- rutile HfO2: DFT-r2SCAN modulus of rigidity (Hill average) 108.7 GPa, polycrystalline Young's modulus (Hill) 281.2 GPa, elastic tensor component C11 284.9 GPa, elastic tensor component C12 200.2 GPa, elastic tensor component C13 153.9 GPa [expt.: HfO2 (P21/c): shear modulus 109.2 GPa (powder, sonic resonance at room temperature); HfO2 (monoclinic, P21/c): Young's modulus 240 GPa (298 K)]
- PtAu in P-6m2, -0.5% uniaxial strain along [0001]: DFT-r2SCAN DOS within ~0.2 eV of EF 0.473 states/eV per atom, average electron speed at the Fermi level 7.819 10⁵ m/s, E_strain 0.141 meV per atom, uniaxial stress (tension positive) -0.886 GPa
- TaSi5C5Sn in P3, -1.5% uniaxial strain along [11-20]: DFT-PBE DOS within ~0.4 eV of EF 0.240 states/eV per atom, E_strain 1.685 meV per atom, uniaxial stress (tension positive) -2.847 GPa
- NbCo3 in Pm-3m, on the lattice of NbZn3: DFT-PBE calculated bandgap energy 0.0 eV
- RuIrCu2Al5 in Pmm2: DFT-PBE DOS within ~0.2 eV of EF 0.657 states/eV per atom, spin polarisation near the Fermi level -21.42 %, largest single-site spin moment (m_max) 0.567 μ_B
- NaEuZn2 in P4/mmm: DFT-PBE (remark: not the ground state) crystallographic density Dx 5.051 g/cc, avg. NN distance rNN 3.192 Å, lattice parameter along the a axis 3.660 Å, c 7.504 Å, mean distance between the zinc site and the 14 closest atoms 3.408 Å
- W2S3Se in Cm: PBE+D3(BJ) calculated bandgap energy 0.9 eV
- ordered Cd0.25Zn0.75S0.75Se0.25 in R3m, -1% uniaxial strain along [0001]: WC calculated bandgap energy 1.3 eV
- ordered W0.375Mo0.625 in P2/m: DFT (LDA) (remark: doubtful) DOS within ~0.2 eV of EF 0.504 states/eV per atom
- SnPtTe4, ultrathin sheet, +2.4% biaxial strain in its plane: DFT-PBEsol ionization energy 4.9 eV
- Rb2SeBr6 in Fm-3m: DFT-PBEsol Poisson's ratio νH in the Hill approximation 0.277, vL (polycrystal) 2.350 km/s, transverse elastic wave velocity in the polycrystal 1.306 km/s, ΘD (elastic) 136.6 K
- SnO in Pmn21: HSE06@PBE calculated bandgap energy 2.0 eV [expt.: SnO (P4/nmm): band gap 0.7 eV]
- GeSiO4 in I-4, -1.5% biaxial strain in the (110) plane: DFT-PBE E_strain 1.840 meV per atom, avg. in-plane stress (+ = tension) -1.074 GPa
- MgHfSi2O7 in C2, -2.4% biaxial strain in the (010) plane: DFT-PBEsol (remark: doubtful) directionally averaged hole effective mass (harmonic mean) 2.721 m_e
- Ag2SnBr6 in Fm-3m: PW91 calculated minimum direct energy gap 0.577 eV
- CoSb2Te4, ultrathin sheet: DFT-PBE (remark: doubtful) DOS within ~0.2 eV of EF 0.439 states/eV per atom